First-principles data

We ran HISS on a (100) film of YPd2Au8 (about 7 Å thick (on the ordered crystal's own axes)) and found that its theoretical band gap is 0.00 eV. When BaMoWO6 (space group P312, trigonal) is calculated with vdW-DF-C09, the theoretical band gap is 0.00 eV. We ran HSE06+D3(BJ) on a sheet of CrI3 (space group R-3) (2 layers) and found that its theoretical band gap is 1.82 eV. As measured, CrI3 (R-3) has an optical gap of 1.51 eV (film, 2 layers, 10 K, transmission absorption spectroscopy). When NiMoB (space group P4/nbm, tetragonal) is calculated with HSE06 hybrid DFT, the theoretical band gap is 0.00 eV. When a (100) film of Ca2CuFeO3S (about 8 Å thick, with Al for the outermost Fe) is calculated with HSE06 hybrid DFT (remark: doubtful), the theoretical band gap is 1.21 eV. We ran HISS on the (1 1 0) surface plane of Fe2CoPtNi2 (space group P4mm, tetragonal) (7.3 Å film) and found that its theoretical band gap is 0.00 eV. We ran v2-sregTM on the (100) surface of YPt2Si (space group Pnma) (7.3 Å film) and found that its theoretical band gap is 0.00 eV. When Ba2SrZr2PbO9 (space group P-3m1) is calculated with HSE06 hybrid DFT, the theoretical band gap is 4.67 eV. We ran DFT-LDA on La4SbTe2Se (space group P2/m, monoclinic) and found that its theoretical band gap is 0.00 eV. We ran HSE06 hybrid DFT on NbMo3C4 (space group Fmm2, orthorhombic) and found that its theoretical band gap is 0.00 eV. When the (11-20) surface plane of Ta3NbC2N2 (space group P-6m2, hexagonal) (7.4 Å film) is calculated with HSE03, the theoretical band gap is 0.00 eV. We ran TM on the (1 0 0) surface plane of AgTl3Te2 (space group P2_1/c, monoclinic) (9.9 Å film) and found that its theoretical band gap is 0.84 eV. We ran r2SCAN meta-GGA on Mg2Zn2Se3Te (space group Cm) and found that its theoretical band gap is 2.06 eV. When InSe (space group P-1, triclinic) is calculated with DFT-LDA, the theoretical band gap is 0.84 eV. Measurements on InSe (phase not stated) find a band gap of 1.25 eV. When TiTa3Nb2Ge3 (space group R3, rhombohedral) is calculated with DFT-LDA, the theoretical band gap is 0.00 eV. We ran HSE06 hybrid DFT on the (10-10) surface of Au2Cu3In (space group P-62m) (8.5 Å film) and found that its theoretical band gap is 0.00 eV. When Pt2GeSi (space group Pmc21) is calculated with HSE06 hybrid DFT, the theoretical band gap is 0.00 eV. We ran r2SCAN meta-GGA on the (010) surface of Ag3Cd2BiO6 (space group C2/m) (15.2 Å film) (remark: doubtful: the gap is so narrow that the bands may be crossed or inverted) and found that its theoretical band gap is 0.12 eV. We ran HSE06 hybrid DFT on a (001) film of Pd2Au4In3 (about 8 Å thick (on the ordered crystal's own axes), with Sn for the outermost In) and found that its theoretical band gap is 0.00 eV. When a (110) film of Ba5Mg4Ga (about 9 Å thick ({110} on the underlying cubic axes), with Ge for the outermost Ga) is calculated with r2SCAN meta-GGA, the theoretical band gap is 0.00 eV. When LiH4PCO3 (space group P2_1/c, monoclinic) is calculated with M06, the theoretical band gap is 8.10 eV. We ran GGA-PBEsol on the (010) surface of Rh6NiAl5 (space group Cmmm) (12.6 Å film) and found that its theoretical band gap is 0.00 eV. When the (1 0 0) surface plane of MnNi3 (space group I4/mmm, tetragonal) (8.8 Å film) is calculated with HSE06 hybrid DFT, the theoretical band gap is 0.00 eV. As measured, bulk MnNi3 (ordered fcc, Pm-3m) has a band gap of 0 eV (metallic, no gap). When Ni5Ag3 (space group Fmmm, orthorhombic) is calculated with PBEsol+DMFT, the theoretical band gap is 0.00 eV. We ran HSE06 hybrid DFT on the (11-20) surface plane of In2GaNSb2 (space group P3m1, trigonal) (6.2 Å film) and found that its theoretical band gap is 0.63 eV. We ran EV93 on the (010) surface of Cr4N (space group Fdd2) (6.9 Å film) and found that its theoretical band gap is 0.00 eV. When the (110) surface of Sr3MgIn2 (space group P4/mmm) (8.6 Å film) is calculated with vdW-DF-cx, the theoretical band gap is 0.00 eV. We ran HSE03+SOC on a sheet of TaTe2 (space group R3m, rhombohedral) (1 layer) and found that its theoretical band gap is 0.00 eV. Experiment gives bulk TaTe2 (C2/m) a band gap of 0 eV (metallic, no gap). We ran HISS on the (101) surface of NbIr (space group P4/mmm) (11.4 Å film) and found that its theoretical band gap is 0.00 eV. In the lab, bulk NbIr (phase not stated) shows a band gap of 0 eV (a metal, no gap). When the (0 1 0) surface plane of TiWO5 (space group Cm, monoclinic) (5.7 Å film) is calculated with HISS, the theoretical band gap is 3.61 eV. We ran mBEEF on the (1 0 0) surface plane of Sc2BiO (space group P4/nmm, tetragonal) (10.5 Å film) and found that its theoretical band gap is 0.00 eV. We ran HSE06 hybrid DFT on Ti4RuAg (space group P4/mmm, tetragonal) and found that its theoretical band gap is 0.00 eV.